Simulation summary

* ternary skutterudite Ge3Ir2Se3 (R-3): HSE06 hybrid DFT calculated band gap 1.4 eV
* AgBiF5 (C2/c): r2SCAN meta-GGA Curie Weiss temperature -276 K
* Ag5Au4Al2 (P2/m): r2SCAN meta-GGA electrons per atom (filled shells, Ag 4d) 9.9, band centre from the Fermi level (filled shells, Ag 4d) -4.67 eV, electrons per atom (filled shells, Au 5d) 9.7, band centre from the Fermi level (filled shells, Au 5d) -5.21 eV, electrons per atom (filled shells, Al 3p) 2.6, band centre from the Fermi level (filled shells, Al 3p) -4.63 eV
* Rb5PaSe5 (C2/m): r2SCAN+rVV10 electrons per atom (filled shells, Rb 4p) 6.0, band centre from the valence band top (filled shells, Rb 4p) -10.58 eV, electrons per atom (filled shells, Pa 6d) 2.7, electrons per atom (filled shells, Pa 5f) 1.7, band centre from the valence band top (filled shells, Pa 5f) -0.70 eV, electrons per atom (filled shells, Se 4p) 4.9
* CaGaSb (Cmcm): r2SCAN+rVV10 absorption of a small sphere in water (400 to 700 nm) 7.4 μm²/μm³, absorption of a small sphere in water (700 to 1350 nm) 2.1 μm²/μm³
* Li3CaCuN2 (Imma): r2SCAN meta-GGA electrons per atom (filled shells, Cu 3d) 9.5, band centre from the valence band top (filled shells, Cu 3d) -2.94 eV, electrons per atom (filled shells, N 2p) 4.8, band centre from the valence band top (filled shells, N 2p) -2.43 eV
* MgIn12Sn3 (P4/mmm): r2SCAN meta-GGA electrons per atom (filled shells, In 5s) 1.3, band centre from the Fermi level (filled shells, In 5s) -4.59 eV, electrons per atom (filled shells, In 5p) 1.8, band centre from the Fermi level (filled shells, In 5p) -3.68 eV, electrons per atom (filled shells, Sn 5s) 1.6, band centre from the Fermi level (filled shells, Sn 5s) -6.45 eV
* Ni7Pd5 (C2/m): HSE06 hybrid DFT calculated band gap 0.0 eV
* C15H8BrNS2 (P-1): r2SCAN+rVV10 hole mass (along b) 2.7 m_e, hole mass (at 5° from the normal to the ab plane) 4.9 m_e
* Rb2Zn2Te2S (C2/m): r2SCAN with spin–orbit coupling valence spin splitting 0.00 meV, valence spin splitting coefficient α 0.00 eV Å, conduction spin splitting 0.00 meV, conduction spin splitting coefficient α 0.00 eV Å
* Ti2Fe2Co2InAl (P-4m2): r2SCAN meta-GGA interband ε2 (3 eV) 20, interband ε2 (5 eV) 8.2
* C34H28Cl4Cu2N2O8 (P-1): r2SCAN+rVV10 electron density of states mass 17 m_e, effective density of conduction states at 300 K 1.8e+21 per cm³, distance to the next conduction band of its spin 0.83 eV, hole mass 3.4 m_e, hole density of states mass 7.7 m_e, effective density of valence states at 300 K 5.4e+20 per cm³
* NaTcH2Cl8 (C2/m): r2SCAN+rVV10 magnetic moment 0.2 μB/atom
* RbHgBrF2 (P2_1/m): HSE06 hybrid DFT calculated least direct gap 3.72 eV, calculated band gap with spin-orbit coupling 3.63 eV, calculated least direct gap with spin-orbit coupling 3.66 eV
* LaNdAl2O6 (Imm2): r2SCAN meta-GGA nearest neighbours (Al–O) 1.90 Å, nearest neighbours (Nd–O) 2.42 Å, nearest neighbours (La–O) 2.44 Å
* Ba5Sr2Ca (Pmc2_1): r2SCAN meta-GGA nearest neighbours (Ba–Ca) 4.17 Å, nearest neighbours (Ba–Sr) 4.22 Å
* RbK2P (Fm-3m): r2SCAN+rVV10 energy above hull 4 meV/atom, cohesive energy 1.90 eV/atom, density 2.61 g/cm³
* Po2Se (P6_3mc): r2SCAN+rVV10 mean Bader charge (Po) 0.32 e, mean Bader charge (Se) -0.64 e
* V6CoSn (Pm-3): r2SCAN meta-GGA volume 14 Å³/atom
* CuBi (Pmma): r2SCAN+rVV10 plasma frequency 4.86 eV, rms Fermi velocity 8.40 ×10⁵ m/s, resistivity times mean free path 19.1 ×10⁻¹⁶ Ω m², lowest plasma frequency 2.08 eV, highest plasma frequency 6.15 eV, resistivity times mean free path along best axis 12.4 ×10⁻¹⁶ Ω m²
* PdGaSn3 (C2/m): r2SCAN meta-GGA plasma frequency 4.45 eV, rms Fermi velocity 7.16 ×10⁵ m/s, resistivity times mean free path 19.1 ×10⁻¹⁶ Ω m², lowest plasma frequency 3.60 eV, highest plasma frequency 5.34 eV, resistivity times mean free path along best axis 14.2 ×10⁻¹⁶ Ω m²
* MnPdTe4 (P2/m): r2SCAN+rVV10 site moments (Mn) 3.73 μB, site moments (Pd) 0.05 μB
* CrNi12In3 (P4/mmm): r2SCAN meta-GGA electrons per atom (filled shells, Cr 3d) 5.1, band centre from the Fermi level (filled shells, Cr 3d) -2.52 eV, electrons per atom (filled shells, Ni 3d) 8.9, band centre from the Fermi level (filled shells, Ni 3d) -1.84 eV, electrons per atom (filled shells, In 5s) 1.3, band centre from the Fermi level (filled shells, In 5s) -6.73 eV
* CsNaLiSb (P2_1/m): r2SCAN+rVV10 electron effective mass 0.23 m_e
* Sc2Cu4Zn5 (Fmmm): r2SCAN meta-GGA interband ε2 (3 eV) 11, interband ε2 (5 eV) 7.0
* HfTaO3N (P21): r2SCAN meta-GGA field gradient Vzz (Hf) -14.4 ×10²¹ V/m², field gradient's asymmetry (Hf) 0.91, quadrupole coupling size (Hf) 1175 MHz, highest NQR line (Hf) 229 MHz, field gradient Vzz (Ta) -24.4 ×10²¹ V/m², field gradient's asymmetry (Ta) 0.60
* Ni2Au3Zn4 (C2/m): r2SCAN meta-GGA states at the Fermi level 0.32 per eV per atom
* InTaO4 (I41md): r2SCAN meta-GGA volume 12 Å³/atom [lab value: InTaO4 (P2/c): volume 11.98 Å³/atom (diffraction)]
* Ti4Mn2In5 (P2/m): r2SCAN meta-GGA formation energy -0.2 eV/atom
* Zr6CoNi (Amm2): r2SCAN meta-GGA volume 20 Å³/atom
* alpha-Tl2TeO3: r2SCAN+rVV10 mean Bader basin volume (Tl) 27.3 Å³, mean Bader basin volume (Te) 18.8 Å³, mean Bader basin volume (O) 14.7 Å³
* AgSb2S4 (C2/c): r2SCAN meta-GGA nearest neighbours (Ag–S) 2.51 Å, nearest neighbours (Sb–S) 2.57 Å